| Compound | Symmetry | System | Theory | Remark | Result | experiment |
|---|---|---|---|---|---|---|
| GdMgAsO | P4/nmm | - | LDA+U+SOC | - | hole mass (harmonic mean over directions) 0.368 m_e; largest spin moment on one atom 6.818 μB; largest orbital moment on one atom, in size 0.015 μB | - |
| BaPdO$_{3}$ | P6$_{3}$/mmc | - | vdW-DF3-opt2 | - | volume 14.8 Å³/atom | - |
| Mo5Sb4 | I4/m | - | DFT (r2SCAN) | - | density of states within about 0.2 eV of the Fermi level 0.575 states/eV per atom | - |
| Y3AlO6 | R3 | - | MACE-MPA-0 (machine-learned potential) | - | volume 13.0 Å³/atom | - |
| NaScAs2O7 | C2 | - | hybrid DFT (HSE06) | - | computed smallest direct gap 5.833 eV | - |
| GeBi$_{2}$Sb$_{2}$Se$_{7}$ | P$\bar{3}$m1 | - | rVV10 | without LO-TO splitting | highest zone-center phonon 187 cm-1 | - |
| C$_{5}$H$_{6}$N$_{2}$O$_{5}$ | P$\bar{1}$ | at 2 GPa | HSE06+D3(BJ) | - | computed band gap 3.54 eV | - |
| Nb2Fe7 | Fmmm | - | PBEsol+DMFT | - | largest lasting moment of a d shell in the paramagnet 1.058 μB; largest instantaneous moment of a d shell 2.049 μB; mass enhancement of the quasiparticles 2.205 | - |
| Fe7Al2 | P-3m1 | - | PBEsol+SOC | - | computed band gap 0.00 eV | - |
| MgZn2F6 | P-31m | - | DFT (PBEsol) | - | formation energy -2.67 eV/atom | - |
| BaRh$_{2}$Sn | P6$_{3}$/mmc | biaxial ε$_{∥}$ = -3%, (10$\bar{1}$0) plane | v2-sregTM | - | density of states within about 0.2 eV of the Fermi level 0.632 states/eV per atom | - |
| Mg$_{3}$MnO$_{4}$ | Pmmm | biaxial ε$_{∥}$ = +0.8%, (010) plane | PBEsol+DMFT | - | computed band gap 3.85 eV | - |
| Pb$_{3}$Hg$_{2}$S$_{4}$Se | R3m | - | DFT (r2SCAN) | doubtful: it includes the strain energy of another functional's geometry | formation energy -0.43 eV/atom | - |
| LiPtPd$_{2}$ | P4/mmm | - | PBEsol+DMFT | - | largest lasting moment of a d shell in the paramagnet 0.061 μB; largest instantaneous moment of a d shell 0.715 μB; mass enhancement of the quasiparticles 1.070 | - |
| LaScAl$_{2}$O$_{6}$ | P$\bar{3}$m1 | uniaxial strain ε = +0.5% along [11$\bar{2}$0] | DFT (PBEsol) | - | volume 11.8 Å³/atom | - |
| Na$_{3}$VTe$_{4}$ | I$\bar{4}$3m | - | vdW-DF3-opt2 | - | volume 29.9 Å³/atom | - |
| Cu2AlInO4 | R-3m | - | DFT (PBEsol) | - | lowest optical phonon at the zone centre (negative if imaginary) 28.24 cm⁻¹ | - |
| Pb$_{3}$HgTe$_{4}$ | P4/mmm | at 4 GPa | hybrid DFT (HSE06) | - | computed band gap 0.00 eV | - |
| MgCd$_{2}$Zn$_{3}$S$_{6}$ | P3m1 | +2% (11$\bar{2}$0) biaxial strain, out-of-plane dimension fixed | hybrid DFT (HSE06) | - | electron effective mass 0.20 m_e | - |
| K$_{3}$NbO$_{2}$SeS | Cm | - | DFT (PBEsol) | - | volume 27.8 Å³/atom | - |
| AgHF2 | P63/mmc | - | MACE-MPA-0 (machine-learned potential) | - | volume 15.2 Å³/atom | - |
| NaSbS$_{2}$ | P4/mmm | - | DFT (PBEsol) | - | volume 20.9 Å³/atom | NaSbS2 (P-1): volume 23.95 Å³/atom (diffraction) |
| MgCd$_{2}$Hg$_{2}$S$_{5}$ | R3m | at 4 GPa | hybrid DFT (HSE06) | - | computed band gap 1.54 eV | - |
| CsRbO$_{8}$BrCl | R3m | - | MACE-MPA-0+D3(BJ) (machine-learned potential) | - | volume 19.2 Å³/atom | - |
| MnFeCo$_{3}$Ni$_{3}$ | P4mm | - | PET-OMat-S (machine-learned potential) | - | shear modulus (Hill average) 82.60 GPa; Young's modulus (Hill average) 209.4 GPa; elastic constant C11 202.4 GPa; elastic constant C12 125.7 GPa; elastic constant C13 120.2 GPa; elastic constant C33 215.6 GPa | - |
| Y3PdNiCuSi3 | P-6 | - | DFT (PBEsol) | - | elastic constant C33 193.2 GPa; elastic constant C44 80.88 GPa; Poisson's ratio (Hill average) 0.277; longitudinal speed of sound in a polycrystal 5.647 km/s; transverse speed of sound in a polycrystal 3.138 km/s; elastic Debye temperature 403.0 K | - |
| Al$_{5}$PAs$_{3}$Sb | Imm2 | - | HSE12s+SOC | doubtful | electron effective mass 0.35 m_e | - |
| HfZrSe2Te2 | C2/m | - | rVV10 | - | density of states within about 0.2 eV of the Fermi level 0.167 states/eV per atom | - |
| SnSTe | I2$_{1}$2$_{1}$2$_{1}$ | - | r2SCANh | - | volume 35.0 Å³/atom | - |
| Tl$_{2}$MnSnTe$_{4}$ | I$\bar{4}$2m | - | PBEsol+SOC | - | largest spin moment on one atom 4.172 μB; largest orbital moment on one atom, in size 0.037 μB | - |
| Fe2Pt5Zn | I4/mmm | spins alternating (100) planes | HSE12 | - | density of states within about 0.4 eV of the Fermi level 0.293 states/eV per atom; largest spin moment on one atom 3.800 μB | - |
| antifluorite Rb$_{2}$O | - | at 1.5 GPa | MACE-MPA-0 (machine-learned potential) | - | volume 25.3 Å³/atom | Rb2O (Fm-3m) at ambient pressure: volume 25.52 Å³/atom (diffraction) |